Computed values

Cs2SrSnTe4 (I-42m)
functional: HSE06
cell volume per atom: 43.8 Å^3/atom

Ga6NP4As (P3m1)
functional: HSE06
cell volume per atom: 19.2 Å^3/atom

copper aluminum sulfide (CuAlS2) (P63/mmc), +2.4% uniaxial strain parallel to [11-20]
functional: GAM
cell volume per atom: 19.3 Å^3/atom
experiment: unstrained CuAlS2 (I-42d): volume = 18.38 Å³/atom (diffraction)

GeSi7 (I-42m), +3% biaxial strain parallel to (001)
functional: GFN1-xTB (tight binding)
cell volume per atom: 23.0 Å^3/atom

Ga-Au-Bi compound GaAuBi2 (R3m)
functional: vdW-DF3-opt1
cell volume per atom: 31.9 Å^3/atom

SnGe4Pb (Imm2), at 3 gigapascals
functional: r2SCAN
cell volume per atom: 26.3 Å^3/atom

Ba-Au-Sn compound BaAuSn3 (I4mm)
functional: vdW-DF3-opt2
cell volume per atom: 28.6 Å^3/atom
experiment: volume = 27.75 Å³/atom (293 K, diffraction)

scheelite-type HfSiO4, +2.4% biaxial strain parallel to (110)
functional: r2SCAN
cell volume per atom: 10.0 Å^3/atom
experiment: unstrained HfSiO4 (I41/amd): volume = 10.73 Å³/atom (diffraction)

WMoSe3Te (P3m1)
functional: rVV10
cell volume per atom: 22.6 Å^3/atom

NiAs-type TiSe, -2% biaxial strain parallel to (11-20)
functional: PBEsol
cell volume per atom: 16.2 Å^3/atom
experiment: unstrained TiSe (P63/mmc): volume = 17.06 Å³/atom (diffraction)

SnGe5N8 (F-43m), +0.8% biaxial strain parallel to (001)
functional: r²SCAN+SOC
cell volume per atom: 10.6 Å^3/atom

cadmium mercury manganese telluride (Cd3HgMn2Te6) (P3m1)
functional: CAM-B3LYP
remark: not the ground state
cell volume per atom: 34.7 Å^3/atom

Cs2GeF2Cl4 (I4/mmm), +3% biaxial strain parallel to (001)
functional: SevenNet-l3i5 (machine-learned potential)
cell volume per atom: 30.9 Å^3/atom

Y-Cu-Zn compound YCuZn4 (R3m)
functional: r2SCAN
cell volume per atom: 16.2 Å^3/atom

SrHfSi2O7 (Cmcm)
functional: PBEsol
cell volume per atom: 12.9 Å^3/atom

rocksalt TiN, -1% biaxial strain parallel to (111)
functional: PBEsol
cell volume per atom: 9.2 Å^3/atom
experiment: unstrained TiN (Fm-3m): volume = 9.51 Å³/atom (diffraction)